With r2SCAN+rVV10, we obtain for WV3SeTe7 (Pm) ((001)-plane biaxial strain: +1%, cell clamped out of plane) a calculated bandgap of 0.0 eV.
Calculations on ordered WS0.5Se1.5 (P-3m1) (P-3m1 configuration, 5% heteroatomic pairs) with SCAN (remark: doubtful: it includes the strain energy of another functional's geometry) yield a formation energy of -0.6 eV per atom.
Calculations on LaPt5 (P6/mmm) with WC yield an average volume per atom of 18 Å3/atom. When it is measured, the volume is 18.42 Å³/atom (diffraction).
Calculations on CoNi2Si6 (Immm) (-1% biaxial strain in the (001) plane) with PBEsol yield a maximum distance from Si to its first-shell neighbors of 2.326 Å and an out-of-plane strain normal to (001) of 0.734 %.
With PET-OMat-S (machine-learned potential), we obtain for HfPtSi2 (hafnium platinum silicide) (Pmn21) ((100)-plane biaxial strain: +3%, cell clamped out of plane) a strain energy of 22.99 meV per atom and an average in-plane stress (tensile positive) of 3.910 GPa.
With vdW-DF2, we obtain for NaCl-type LaSb (biaxially strained by -2% in the (001) plane) (remark: without LO-TO splitting) a top zone-centre optical mode of 122 cm-1.
Calculations on ordered ZnS0.5Se0.5 (P3m1) (biaxially strained by -1% in the (0001) plane) with SevenNet-0 (machine-learned potential) yield a strain energy of 1.667 meV per atom and an average in-plane stress (tensile positive) of -1.227 GPa.
Calculations on BiAs3Se2Te4 (R3m) with optB88-vdW (remark: doubtful: it includes the strain energy of another functional's geometry) yield a formation energy of -0.1 eV per atom.
With PBEsol, we obtain for HfSi2N4 (Pm) a density ρ of 5.721 g/cm^3, a mean NN distance of 1.788 Å, an a-axis lattice constant of 7.748 Å, a cell length b of 3.060 Å, a length of lattice vector c of 7.807 Å and a β angle of the conventional unit cell of 114.3 degrees.
Calculations on WTeMo2O12 (P4) (biaxially strained by -0.75% in the (100) plane) with GLLB-SC (remark: doubtful) yield a conduction-band effective mass of 0.37 m₀.
With PBE, we obtain for BiSbSe3 (Cc) a formation energy of -0.2 eV per atom.
With PBE, we obtain for Na3Co4Si4 (sodium cobalt silicide) (I-43m) a largest local magnetic moment (spin contribution) of 0.000 μB.
With SevenNet-l3i5 (machine-learned potential), we obtain for Ba2NbSnO6 (P4/mmm) a lowest zone-center optical phonon frequency (negative if imaginary) of 76.66 cm-1.
With PET-MAD-S 1.6 (machine-learned potential), we obtain for TlPbI3 (thallium lead iodide) (Pm-3m) (at a pressure of 6 GPa) an average volume per atom of 40 Å3/atom. As measured, TlPbI3 (Cmcm) at ambient pressure has a volume of 40.81 Å³/atom (diffraction).
With vdW-DF2, we obtain for MoN (molybdenum nitride) (P63/mmc) (strained +5.4% in shear between [1-100] and [0001]) an average DOS within approximately ±0.2 eV of the Fermi level of 0.479 states/eV per atom, a strain energy of 15.98 meV per atom and a shearing stress of 8.378 GPa.
With PBE, we obtain for ordered Ga0.25Al0.75N (P-43m) a formation energy of -1.1 eV per atom.
With PBEsol, we obtain for ordered Sn0.5Ge2.5N4 (Pm) (strained +5.4% in shear between [001] and [010]) a strain energy of 6.975 meV per atom and a shearing stress of 3.156 GPa.
Calculations on an ultrathin sheet of SnSSe with SevenNet-l3i5 (machine-learned potential) yield a formation energy of -0.4 eV per atom.
With PBE, we obtain for Cs2Rb2Cl3Br (P4mm) (+1.6% biaxial strain in the (100) plane) a calculated lowest direct bandgap of 4.514 eV.
Calculations on the Li-Ag-Cd compound LiAg2Cd (Fm-3m) with PBEsol yield an elastic stiffness constant C44 of 38.64 GPa and a Poisson's ratio (Voigt–Reuss–Hill average) of 0.424.
With rVV10, we obtain for GeSc2Te4 (R3m) an average DOS within approximately ±0.2 eV of the Fermi level of 0.211 states/eV per atom.
With PBEsol, we obtain for BaPbLaPO6 (F-43m) (biaxially strained by +1% in the (001) plane) a calculated bandgap of 2.7 eV.
Calculations on Ca2FeTaO6 (calcium iron tantalum oxide) (P4/mmm) with PBE (remark: doubtful) yield a total magnetic moment per atom of 0.3 μB per atom.
With PBE, we obtain for ordered AlAs0.5Sb0.5 (C222) (-4.5% [100] uniaxial strain) a strain energy of 10.37 meV per atom and a tension-positive uniaxial stress of -2.610 GPa.